Computed values

KOs2O6 (Fd-3m) by optB88-vdW => spin moment at the Os site 0.00 Bohr magnetons
C14 Os$_2$Y by BEEF-vdW => spin moment at the Os site 0.00 Bohr magnetons
Os$_2$CsO$_6$ (Fd$\bar{3}$m, No. 227) by optB88-vdW => spin moment at the Os site 0.00 Bohr magnetons
Os$_2$Sc (P6$_3$/mmc, No. 194) by BLYP => spin moment at the Os site 0.00 Bohr magnetons
OsO2 (P42/mnm) by r2SCANh => spin moment at the Os site 0.84 Bohr magnetons
perovskite OsNaO$_3$ by MS2 => spin moment at the Os site 0.90 Bohr magnetons; vs expt.: ordered moment = 1 μB (perovskite, for Os)
LaOs2 (P63/mmc) by MS2 => spin moment at the Os site 0.00 Bohr magnetons